rVV10 predicts that cubic InTi3N [Pm-3m] (+2% biaxial strain in the (001) plane, other dimensions held) has an energy relative to the unstrained cell of 8.982 meV/atom and a mean in-plane stress, positive in tension of 5.432 GPa. HSE06 predicts that tetragonal MgCs2Br4 [I4/mmm] has a calculated band gap of 4.90 eV. SevenNet-l3i5+D3(BJ) (machine-learned potential) predicts that monoclinic AgCuSc2Se4 [Cm] (at 3 GPa) has a volume of 20.3 Å³ per atom. HSE06 predicts that wolframite-type NiMoO4 [P2/c] (+2% biaxial strain in the (010) plane) (remark: not the ground state) has a calculated band gap of 3.11 eV. When unstrained NiMoO4 (P2/c) is measured, the band gap is 1.7 eV (polycrystal, 295 K, optical reflectance edge).